HgCdSeTe (R3m), (11-20) surface, 4.6 Å film; SCAN (remark: doubtful: it includes the strain energy of another functional's geometry); E$_{surf}$: 0.19 J m-2
thortveitite-type Mg$_2$As$_2$O$_7$, P substitutional on As, 1 in 6; DFT (PBE); a: 6.580 angstrom; b: 8.617 angstrom; unit cell dimension c: 4.792 angstrom; doped-site bond distance d$_{avg}$, averaged over the 4 nearest neighbours: 1.557 angstrom; atomic volume change ΔΩ/Ω$_0$: -2.123 %
SnZrSr$_2$O$_6$ (No. 123); HSE06@PBE; computed bandgap energy: 5.45 eV
GaSe (No. 12), nanosheet, 1 layer; HSE06@PBE; computed bandgap energy: 2.39 eV; vs expt.: GaSe (single tetralayer (Se-Ga-Ga-Se), P-6m2): optical gap = 3.3 eV (monolayer, cathodoluminescence)
ordered Si$_{1.5}$Ge$_{0.5}$C (No. 119); DFT (PBEsol); minimum optical phonon frequency ω$_{min}$ at the Γ point (imaginary modes negative): 113.7 cm⁻¹
ordered Hf$_{0.5}$Zr$_{0.5}$N (No. 123), (110) surface plane, 4.6 Å film; DFT (PBE); WF: 2.83 eV
AlLiPI (No. 160), (11$\bar{2}$0) surface plane, 4.2 Å film; MACE-MPA-0 (machine-learned potential) (remark: doubtful: the cells may differ in a second way, such as a distortion that only some of them made, so their differences needn't come from the stated change); E$_{surf}$: -0.31 J m-2
ThSiO$_4$ (No. 141); DFT (PBEsol); bulk modulus B$_0$: 176 GPa